DFT results

| Formula | Space group | System | Method | Remark | Result | experiment |
|---|---|---|---|---|---|---|
| tetragonal Al2 Eu2 Ge1 S7 | No. 113 | - | PBE+U | - | largest atomic spin magnetic moment 6.730 μ_B | - |
| cubic Cu1 Fe2 Se4 | No. 227 | - | HSE03 | - | largest atomic spin magnetic moment 1.147 μ_B | - |
| sarcopside-type Ni3P2O8 | - | at a pressure of 6 GPa | DFT (PBEsol) | - | largest atomic spin magnetic moment 1.604 μ_B | - |
| Cl3 Cr1 | - | two-dimensional (2D) nanosheet, biaxial in-plane strain ε = +2% | DFT (PBEsol) | - | largest atomic spin magnetic moment 2.651 μ_B; strain energy E_s 4.523 meV per atom; avg. in-plane σ_2D (tension > 0) 0.926 N/m | - |
| Bi1 Mn1 Sb1 Te4 | - | two-dimensional (2D) nanosheet, biaxial in-plane strain ε = +2.4% | HSE06 hybrid DFT | - | largest atomic spin magnetic moment 4.473 μ_B | - |
| tetragonal O4 Ta1 Ti1 | No. 113 | - | SCAN | - | largest atomic spin magnetic moment 0.817 μ_B | - |
| trigonal Br2 Cr1 | No. 164 | - | HSE06 hybrid DFT | - | largest atomic spin magnetic moment 3.860 μ_B | - |
| rhombohedral B6 Co12 Y1 | No. 166 | - | DFT (PBE) | - | largest atomic spin magnetic moment 0.910 μ_B | ordered moment 0.44 μB (for Co, mean over Co sites) |
| rhombohedral Cl6 Fe1 K3 Na1 | No. 166 | - | SCAN | - | largest atomic spin magnetic moment 3.607 μ_B | - |
| tetragonal Al2 Fe1 La3 O9 | No. 123 | - | DFT (PBEsol) | doubtful: the k-mesh, or the interpolation on it, may be too coarse | largest atomic spin magnetic moment 2.220 μ_B | - |
| MnSe2 | Pa-3 | spins ferromagnetic | HSE06 hybrid DFT | - | largest atomic spin magnetic moment 1.186 μ_B | MnSe2 (cubic, Pa-3): ordered moment 5 μB (for Mn, 4.2 K) |
| orthorhombic Fe8 Ni1 O16 Zn3 | No. 25 | - | r2SCAN meta-GGA | - | largest atomic spin magnetic moment 4.110 μ_B | - |